At the HSE06 hybrid DFT level, NaReN2 [R3m] shows a calculated band gap of 0.8 eV.
At the Quantum ESPRESSO (PBE, charged gate) level, Br–Si3–CH3 stretched by 1% and doped with 1.9×10¹³ e⁻/cm² shows a Stark shift of the gap of 26 meV and a capacitance-equivalent thickness of 1.42 nm.
In experiments on Pb (fcc, Fm-3m), the mean surface energy is 0.61 J/m² (best value, extrapolated to 0 K). At the r2SCAN meta-GGA level, a (001)-oriented surface of Pb (elemental lead) [#225] shows a surface energy of 0.3 J/m2.
At the r2SCAN meta-GGA level, the (001) surface of RhIn2 [Fddd] shows a surface energy of 0.9 J/m2.
At the r2SCAN+rVV10 level, a (10-11)-oriented surface of K4BeP2 [#166] shows a surface energy of 0.3 J/m2.
According to r2SCAN+rVV10, AgSb2Te4 [#160] has an exfoliation energy of 34.6 meV/Å² and an exfoliation energy without the dispersion term of 15.4 meV/Å².
At the r2SCAN ΔSCF with a full core hole level, the HO–Si(NH)(O)–CH2–Si–H dimer under +2% strain shows a O 1s shift of 0.54 eV and a Si 2p shift of the left atom of 2.65 eV.
At the r2SCAN meta-GGA level, LaSeF (lanthanum fluoroselenide) [#194] shows a magnetic moment of 0.0 μB/atom.
According to r2SCAN meta-GGA, Ba2ScInO5 [#129] has a formation energy of -2.9 eV/atom.
According to VASP (PBEsol), P-doped GaSe (10^17.55 cm⁻³) grown at 800 °C with an anion share of 1 has a log10 of the holes per cm³ of 17.24, a log10 of the compensating charge per cm³ of 16.34 and a supersaturation of -0.138 eV.
According to r2SCAN meta-GGA, a (010)-oriented surface of Hf2Ga3Sb [#63] has a work function of 4.4 eV.
According to HSE06 hybrid DFT, TlBi(AsO4)2 [#5] has a calculated band gap of 3.2 eV.
According to r2SCAN+rVV10, ThN2H2 [#11] has a volume of 12 Å³/atom.
According to our DFT code (PBEsol), Si: the Si(001) surface with 1 As, 2 Cl and 2 H added, structure b7cac4 has an energy from the start of -4.35 eV.
At the DFT code (PBE) level, Ir3Au/Ir(111) at +2% strain, 250 °C shows a d-band centre of -2.11 eV, a lowest exchange energy with the second layer of 1.03 eV, a CO adsorption energy of -1.98 eV, a M-CO stretch of atop CO of 510 cm⁻¹ and a C-O stretch of atop CO of 2038 cm⁻¹.
At the r2SCAN+rVV10 level, Li2ThTe3 [#12] shows a formation energy of -1.3 eV/atom.
According to r2SCAN meta-GGA, CsAu(IO3)4 [#5] has a depth of the self-trapped hole's level of 2.13 eV and a hole self-trapping energy of 0.77 eV.
At the HSE (33% exact exchange) level, Na-doped SnSe (10^19.9 cm⁻³) grown at 500 °C with an anion share of 1 shows an acceptor level of 0.00300 eV.
According to r2SCAN meta-GGA, ZrPdAu [#63] has a density of 12.19 g/cm³, an energy above competing phases of 10 meV/atom, a cohesive energy of 5.17 eV/atom and a states at Fermi level of 0.36 per eV per atom.
At the the study of doping limits (r2SCAN+rVV10, against HSE06's band edges) level, KZn4P3 [#166] shows a p-type doping limit above the valence-band top of -0.48 eV and a n-type doping limit below the conduction-band bottom of 0.36 eV.
According to r2SCAN meta-GGA, Cu2Al4Te7 [#5] has a calculated least direct gap of 1.83 eV.
At the r2SCAN meta-GGA level, a (103)-oriented surface of Mg2Au [#62] shows a work function of 3.7 eV.
When K3Nb3O6(BO3)2 (P31m) is measured, the volume is 13.16 Å³/atom (diffraction). According to r2SCAN+rVV10, K3Nb3O6(BO3)2 [#157] has a volume of 13 Å³/atom.
At the DFT (PBE) level, a (001)-oriented surface of Ni2Ir3Pt2Be2 [#139] shows a work function of 5.5 eV.
At the DFT (PBE) level, a (0001)-oriented surface of Ni3TiS5 [#156] (non-spin-polarized) shows a surface energy of 0.0 J/m2.
According to r2SCAN meta-GGA, TlBi2ReO8 [C2/m] has a formation energy of -1.4 eV/atom.
At the DFT (PBE) level, a (10-12)-oriented surface of BaNiP [#194] (non-spin-polarized) shows a work function of 2.9 eV.
At the r2SCAN+rVV10 level, Li3YI6 [C2/m] shows a magnetic moment of 0.0 μB/atom.
At the DFT (PBE) level, a (101)-oriented surface of CeRuB2 [#62] shows a work function of 2.5 eV.
According to DFT (PBE), Li4La3Ge4 [#71] has a density of 5.14 g/cm³, an energy above competing phases of -7 meV/atom, a cohesive energy of 3.78 eV/atom and a states at Fermi level of 0.30 per eV per atom.
At the r2SCAN+rVV10 level, CaAuSb [#186] shows a formation energy of -0.9 eV/atom.
At the r2SCAN meta-GGA level, ThOs2Si2 [#139] shows a density of 12.75 g/cm³, an energy above competing phases of -146 meV/atom, a cohesive energy of 7.13 eV/atom and a states at Fermi level of 0.49 per eV per atom.